Calculated properties

We ran HSEsol on sodium lanthanum titanate in P4/mmm, No. 123 and found that its calculated Eg (direct) is 3.572 eV.

We ran GGA-PBEsol on ZnMg₃Se₂Te₂ in Pmm2, No. 25 and found that its calculated Eg (direct) is 1.500 eV.

We ran PBEsol+DMFT on Pt₂SnV₂S₁₀ in Cm, No. 8 (constrained to the V₂SnPt₂Se₁₀ lattice) and found that its largest long-lived d-shell local moment in the paramagnetic state is 1.444 μ_B, its largest instantaneous d-shell magnetic moment is 2.106 μ_B and its mass enhancement factor is 2.405.

When TlKI₂ in R-3m, No. 166 (2 GPa) is calculated with HSE, the volume is 40.3 Å³/atom.

When Ir₆Y₂B in Fm-3m, No. 225 (under biaxial strain of +1% in the (001) plane) is calculated with PET-MAD-S 1.6 (machine-learned potential), the strain energy per atom is 3.654 meV atom⁻¹ and the half-trace of the in-plane stress tensor (compression negative) is 3.672 GPa.

When Sr2FeCuO4 in C2/m is calculated with PBE0, the calculated band gap Eg is 3.34 eV.

We ran MVS on CO2 in P42/mnm (remark: doubtful) and found that its direction-averaged hole mass mh (harmonic mean) is 3.119 m_0.

When Ni₃Co₄Pt in Pmm2, No. 25 (under biaxial strain of -2% in the (010) plane) is calculated with HISS (remark: doubtful: the cells may be in different spin or electronic states, so their differences needn't come from the stated change), the net spin moment is 1.32 μB/atom.

When SnPdSc in P-62m, No. 189 ([0001] axis strained uniaxially by -1%) is calculated with WC, the density of states N(E) averaged over approximately EF ± 0.2 eV is 0.359 states/eV per atom.

When Al₅GaAs₆ in Pmm2, No. 25 (under biaxial strain of +1.2% in the (001) plane) is calculated with GGA-PBEsol, the longest Al bond length in the first coordination shell is 2.471 angstrom and the strain component in the direction normal to (001) is -1.218 %.

We ran vdW-DF2 on rubidium chloride in Fm-3m, No. 225 (constrained to the KCl lattice) and found that its bulk modulus B is 38 GPa. Measurements on unstrained RbCl (Fm-3m) find a bulk modulus of 16.2 GPa (304 K).

We ran r²SCAN on ZnIrY₂ in P4/mmm, No. 123 and found that its formation enthalpy is -0.67 eV per atom.

When Pt3ZrTeSe7 in P3m1 (+3% uniaxial strain along [11-20], other dimensions held) is calculated with rev-vdW-DF2, the density of states N(E) averaged over approximately EF ± 0.4 eV is 0.322 states/eV per atom, the strain energy per atom is 8.455 meV atom⁻¹ and the uniaxial stress (+ tensile, − compressive) is 3.951 GPa.

When hR24-WB3 in R-3m is calculated with HSE (remark: doubtful: it includes the strain energy of another functional's geometry), the formation enthalpy is -0.31 eV per atom.

We ran r²SCAN on Al₄Co₂RhRu in I4/mmm, No. 139 (under biaxial strain of +1.5% in the (001) plane) and found that its calculated band gap Eg is 0.00 eV.

We ran RPA@r2SCAN on InPd₂Zn in Fm-3m, No. 225 (remark: doubtful: it includes the strain energy of another functional's geometry) and found that its formation enthalpy is -0.61 eV per atom.

When SrRuTeO6 in P312 is calculated with r²SCAN, the lattice constant a is 5.244 angstrom, the lattice parameter c is 5.361 angstrom, the crystallographic density Dx is 5.363 g/cc and the avg. NN distance rNN is 2.016 angstrom.

We ran N12 on dicobalt boride in I4/mcm, No. 140 (ferromagnetic) and found that its density of states N(E) averaged over approximately EF ± 0.4 eV is 1.115 states/eV per atom, its electron spin polarization in an energy window around EF is -47.71 % and its largest single-site spin moment (m_max) is 0.868 μ_B. As measured, Co2B (I4/mcm) has an ordered moment of 0.764 μB (for Co, saturation magnetization).

We ran PBEsol+DMFT on RhCoMnHf in F-43m, No. 216 (uniaxially strained by +1% along [001], zero transverse strain) and found that its largest long-lived d-shell local moment in the paramagnetic state is 3.862 μ_B and its largest instantaneous d-shell magnetic moment is 3.973 μ_B.

When palladium monosilicide in Pm-3m, No. 221 is calculated with rev-vdW-DF2, the volume is 14.2 Å³/atom. As measured, PdSi (Pnma) has a volume of 14.51 Å³/atom (diffraction).

We ran GGA-PBEsol on Cd₂Pb₂SSe₃ in P3m1, No. 156 and found that its formation enthalpy is -0.40 eV per atom.

We ran r²SCAN on Hf4PdPtNi2Si4 in Pm and found that its conduction-band effective mass is 0.83 m_0.

We ran SevenNet-l3i5 (machine-learned potential) on Pb₃P₂Se₆ in P-3, No. 147 ([1-100] axis strained uniaxially by -1%) and found that its strain energy per atom is 0.195 meV atom⁻¹ and its uniaxial stress (+ tensile, − compressive) is -0.206 GPa.

When Hg₂Cs₂S₃ in C2/m, No. 12 is calculated with PET-OMAD-S (machine-learned potential) (remark: without LO-TO splitting), the highest optical phonon frequency at Γ is 315 1/cm.